DFT results

[WC] AlGaV2O8 [Cm]: ΔEf = -2.47 eV per atom
[r2SCAN meta-GGA] Cd2ZnSe2Te [I-4m2]: ΔEf = -0.69 eV per atom
[RPA@r2SCAN] AlW4 [I4/m]: ΔEf = 0.02 eV per atom
[r2SCAN meta-GGA] Li2TaBiO6 [R3]: ΔEf = -2.12 eV per atom
[PET-OMat-S (machine-learned potential)] Nb5Cu [Cmmm]: ΔEf = 0.06 eV per atom
[DFT-LDA] Ta2HfSi6 [C222]: ΔEf = -0.58 eV per atom
[SCAN+rVV10] Al2Co [P4/mmm] (remark: doubtful: it includes the strain energy of another functional's geometry): ΔEf = -0.42 eV per atom
[DFT (PBEsol)] Mg6CdZnO8 [P4/mmm]: ΔEf = -2.33 eV per atom
[DFT (PBEsol)] K2Tl3InI6 [C2]: ΔEf = -1.00 eV per atom
[LAK] ZrSi2C3 [Pmm2] (remark: doubtful: it includes the strain energy of another functional's geometry): ΔEf = -0.07 eV per atom
[SevenNet-l3i5 (machine-learned potential)] cesium lithium sulfate [F-43m]: ΔEf = -1.90 eV per atom
[r2SCAN meta-GGA] In2PbI5Cl [P1]: ΔEf = -0.85 eV per atom
[r2SCAN meta-GGA] WTa2V3C3 [P3m1]: ΔEf = -0.53 eV per atom
[r2SCAN meta-GGA] LuRhAu2 [P4/mmm]: ΔEf = -0.76 eV per atom
[DFT-LDA] HfCuAl5 [P4/mmm]: ΔEf = -0.25 eV per atom
[r2SCAN meta-GGA] Mg2CdZn2O5 [Imm2]: ΔEf = -2.01 eV per atom
[DFT (PBEsol)] Co2RhNi3Mg6 [Immm]: ΔEf = -0.03 eV per atom
[HSE06 hybrid DFT] HfW [Fd-3m]: ΔEf = 0.24 eV per atom
[PET-MAD-S 1.6 (machine-learned potential)] Cs2LiAg3F6 [C2]: ΔEf = -2.04 eV per atom
[r2SCAN meta-GGA] BaPtSe [P63/mmc]: ΔEf = -1.33 eV per atom
[PET-OMat-S (machine-learned potential)] TiAg [Pmma]: ΔEf = 0.07 eV per atom [observed: TiAg (P4/nmm): formation enthalpy = -3.199 kJ/mol (powder, direct synthesis calorimetry)]
[OFR2] CaNiSi [P4/nmm]: ΔEf = -0.58 eV per atom
[DFT-LDA] Rb2CdBr4 [I4/mmm] (remark: doubtful: it includes the strain energy of another functional's geometry): ΔEf = -1.60 eV per atom
[SevenNet-l3i5+D3(BJ) (machine-learned potential)] Sr2OBr2 [Ibam]: ΔEf = -2.62 eV per atom